DFT results

| Formula | Space group | System | experimental value | Functional | Remark | Calculated minimum direct band gap [eV] |
|---|---|---|---|---|---|---|
| Na3As-type Na3Sb | - | - | band gap = 1.1 eV (hexagonal, Na3As type, n-type) | hybrid DFT (HSE06) | - | 1.00 |
| Mg3Sb2 | P-3m1, #164 | on the r2SCAN+rVV10 structure | - | QSGW with the vertex | - | 2.08 |
| BiMn2O5 | Pbam | - | band gap = 1.2 eV (approximate value) | SCAN | - | 1.44 |
| rhombohedral B4C | - | on the r2SCAN structure | band gap = 2.1 eV (rhombohedral, 298 K, listed as direct) | an optimally tuned hybrid | - | 2.75 |
| perovskite CaSnO3 | - | - | - | AM05 | - | 2.74 |
| Cs2SnP2Se6 | P21/c, #14 | - | band gap = 2.06 eV (monoclinic) | HSE06+D3 | - | 2.76 |
| Fe2B2O5 | P-1, #2 | on the r2SCAN+U structure | band gap = 3.6 eV (absorption edge from diffuse reflectance) | hybrid DFT (HSE06) | - | 3.62 |
| 3R-ZrCl2 | R3m | - | - | B3LYP | it relaxed far from the starting structure | 2.56 |
| ErCl3 | C2/m, #12 | - | - | HSE06+D3 | 4f levels left out | 6.11 |
| TlBiS2 | R-3m, #166 | - | band gap = 0.4 eV | HSE06, corrected for spin-orbit coupling | - | 0.42 |
| cotunnite-type SnCl2 | Pnma, #62 | - | band gap = 3.9 eV | optB88-vdW | - | 3.33 |
| Zn2MoO4(TeO3) | P21, #4 | - | - | hybrid DFT (HSE06) | - | 4.88 |
| Ag2In2GeSe6 | Cc, #9 | on the r2SCAN+rVV10 structure | optical gap = 1.59 eV (single crystal, 200 K) | LC-ωPBE | - | 5.94 |
| full-Heusler Ru2TiGe | - | - | - | hybrid DFT (HSE06) | - | 0.93 |
| α-Dy2S3 | - | - | band gap = 1.77 eV (orthorhombic) | AM05 | 4f levels left out | 0.55 |
| chalcopyrite LiGaTe2 | - | - | band gap = 2.31 eV (chalcopyrite) | r2SCAN0 | - | 3.56 |
| Tl2Hg3Se4 | C2/c, #15 | - | optical gap = 1.57 eV (at an unstated temperature) | r2SCAN+rVV10 | - | 1.42 |
| Cs4Ge(P2Se6)2 | Pca21 | - | - | BEEF-vdW | - | 1.31 |
| Na2CdGe2S6 | Cc | on the r2SCAN structure | - | an optimally tuned hybrid with spin-orbit coupling | - | 4.25 |
| cubic SrF2 | - | on the r2SCAN structure | - | G0W0@r2SCAN | - | 11.10 |
| Sc3CrO6 | R-3, #148 | - | - | HSE06+D3 | - | 5.05 |
| wurtzite InN | - | - | band gap = 0.68 eV (300 K, direct) | PBE0 | - | 1.30 |
| marcasite-type RuSb2 | - | on the r2SCAN structure | smallest direct gap = 0.79 eV (orthorhombic marcasite-type, single crystal, along c, infrared reflectivity) | r2SCAN0 | - | 1.66 |
| TlSe-type TlInSe2 | - | on the r2SCAN+rVV10 structure | smallest direct gap = 1.36 eV (TlSe type, single crystal, forbidden direct transition fit, optical absorption) | HISS | - | 1.25 |